DFT results

ordered Hg₀.₅Zn₀.₅S (space group P6₃mc, hexagonal) | PET-MAD-S 1.6 (machine-learned potential) | elastic stiffness constant C44: 18.18 GPa | Poisson's ratio (Voigt–Reuss–Hill average): 0.354 | longitudinal acoustic velocity (polycrystalline average): 3.856 km/s | isotropic aggregate VS: 1.832 km/s | Debye characteristic temperature from elastic data: 216.8 K
Lu2 O3 (space group R3̄, rhombohedral) | CHGNet 0.3.0 (machine-learned potential) | bulk modulus B: 119 GPa; vs experimental value: Lu2 O3 (Ia-3): bulk modulus 139 GPa (293 K)
AgZn (space group P4/mmm), started as P4/mmm | revPBE+D3(BJ) | volume per atom: 14.9 Å³/atom; vs experimental value: AgZn (Pm-3m): volume 15.72 Å³/atom (diffraction)
CuGaTe2 (space group C2/m) | MACE-MPA-0 (machine-learned potential) | heat of formation: -0.13 eV atom⁻¹; vs experimental value: CuGaTe2 (I-42d): formation enthalpy -168.2 kJ/mol
Cd2SeTe (space group P4/nmm), started as Pmn21 | DFT-LDA | DOS near EF (about ±0.2 eV): 0.379 states/eV per atom
ordered Ge₀.₂₅Si₀.₇₅ (space group R3m, rhombohedral), -3% biaxial strain parallel to (0001) | GFN1-xTB (tight binding) | softest optical mode frequency at q = 0 (negative if unstable): 76.83 1/cm
PbSe, sheet, +2.4% biaxial strain in its plane | GFN1-xTB (tight binding) | ΔE vs. the undeformed cell: 14.92 meV/atom | average in-plane stress σ2D (+ tensile, − compressive): 2.289 N/m
LaPd5 (space group P6/mmm), +3% biaxial strain in the (0001) plane | PET-MAD-S 1.6 (machine-learned potential) | ΔE vs. the undeformed cell: 21.38 meV/atom | average in-plane stress (tensile positive): 5.856 GPa
ordered PtNiGe₀.₅Si₁.₅ (space group Pm, monoclinic), -0.8% biaxial strain parallel to (001) | DFT (PBEsol) | largest Ge–ligand distance in the first coordination shell: 2.799 Å | strain along the (001) plane normal: 0.853 %
Sn (space group Pm-3m) | GFN1-xTB (tight binding) | volume per atom: 24.4 Å³/atom; vs experimental value: Sn (I41/amd): volume 27.05 Å³/atom (diffraction)
Al1 Ga1 In1 O6 Sc1 (space group Cm, monoclinic), +1.2% biaxial strain parallel to (001) | BLYP | electron effective mass: 0.33 m_e
Cl1 F4 K1 (space group I4/mcm, tetragonal) | PET-MAD-S 1.6 (machine-learned potential) (remark: without LO-TO splitting) | highest phonon wavenumber at q = 0 (without LO–TO splitting): 499 1/cm
Cd1 Ga2 Sb2 (space group Cmmm, orthorhombic), at the lattice parameters of CdGa₂Bi₂ | DFT (PBE) | calculated band gap: 0.00 eV
Cu1 Nb1 O3 (space group Cc, monoclinic) | DFT (PBEsol) | heat of formation: -1.96 eV atom⁻¹
Pt1 Si1 Ti1 (space group Pnma, orthorhombic) | DFT (PBEsol) | heat of formation: -1.08 eV atom⁻¹
O8 Ta3 Ti1 (space group P2/m, monoclinic) | DFT (PBEsol) | DOS near EF (about ±0.4 eV): 0.442 states/eV per atom | electron spin polarization in an energy window around EF: 13.06 % | largest atomic spin magnetic moment: 0.354 μB
Sc2 Se1 Te2 (space group R3m, rhombohedral) | DFT-LDA | directionally averaged hole effective mass (harmonic mean): 0.233 m_e | modulus of rigidity (Hill average): 20.70 GPa | VRH Young's modulus: 52.00 GPa | elastic stiffness constant C11: 90.92 GPa | elastic stiffness constant C12: 23.48 GPa
Mg1 Sb2 Sn1 (space group R3m, rhombohedral) | r2SCAN meta-GGA (remark: doubtful) | DOS near EF (about ±0.2 eV): 0.104 states/eV per atom
O10 Ta3 V1 (space group Pm, monoclinic), +3% biaxial (001) strain at constant perpendicular cell length | DFT (PBEsol) (remark: doubtful) | electron effective mass: 3.93 m_e
Cd1 In2 O6 Si1 (space group I4/m, tetragonal), at the lattice parameters of MgIn₂SiO₆ | DFT-LDA | average distance from each atom to its closest neighbor: 1.815 Å | mean distance d_avg of the 6 nearest atoms from the Cd site: 2.096 Å
Zn4S3Se (space group P3m1) | r2SCAN+D3(BJ)-ATM (remark: without LO-TO splitting) | highest phonon wavenumber at q = 0 (without LO–TO splitting): 343 1/cm
ordered Hf₀.₂₅Zr₀.₂₅Ti₀.₅Se₂ (space group Pmm2, orthorhombic), strained +3.6% in shear between [100] and [010] | HSEsol | calculated band gap: 0.45 eV
Y2ScGaN4 (space group R-3m), -1.5% uniaxial strain along [1-100] | DFT (PBEsol) | calculated band gap: 0.50 eV
Cs1 La1 O2 (space group P6₃/mmc, hexagonal), at the lattice parameters of CsInO₂ | DFT (PBE) | electron effective mass: 0.48 m_e
N2 Ti1 W1 (space group P6̄m2, hexagonal) | rev-vdW-DF2 (remark: doubtful: the average over energy may be far from the value at the Fermi level itself, and can even change the other way) | DOS near EF (about ±0.2 eV): 0.460 states/eV per atom
Hf1 Mn1 Pb2 Si2 (space group C2/m, monoclinic) | SCAN | DOS near EF (about ±0.2 eV): 0.500 states/eV per atom | electron spin polarization in an energy window around EF: -24.22 % | largest atomic spin magnetic moment: 4.003 μB
PtPdSi2 (space group Pmn21), at 3 GPa | r2SCAN meta-GGA | length of lattice vector a: 3.520 Å | b-axis lattice constant: 5.568 Å | c lattice constant: 6.002 Å | theoretical density: 10.10 g/cm^3 | average distance from each atom to its closest neighbor: 2.422 Å | minimum distance from Pd to its nearest neighbors: 2.412 Å
Cd1 Cs2 H6 Pb1 (space group Fm3̄m, cubic) | PBEsol+D3 | heat of formation: -0.04 eV atom⁻¹
In2 Te4 Zn1 (space group I4̄, tetragonal), -0.5% biaxial strain parallel to (001) | DFT-LDA | strain along the (001) plane normal: 0.498 %
Ba2 Mo1 O6 Ti1 (space group Fm3̄m, cubic) | PET-OMat-S (machine-learned potential) | bulk modulus B: 152 GPa
Ge1 Si1 Ti1 (space group F222, orthorhombic) | revPBE | volume per atom: 15.5 Å³/atom
MgNiCr4O8 (space group F-43m) | rSCAN (remark: doubtful) | DOS near EF (about ±0.4 eV): 0.466 states/eV per atom | electron spin polarization in an energy window around EF: -13.80 %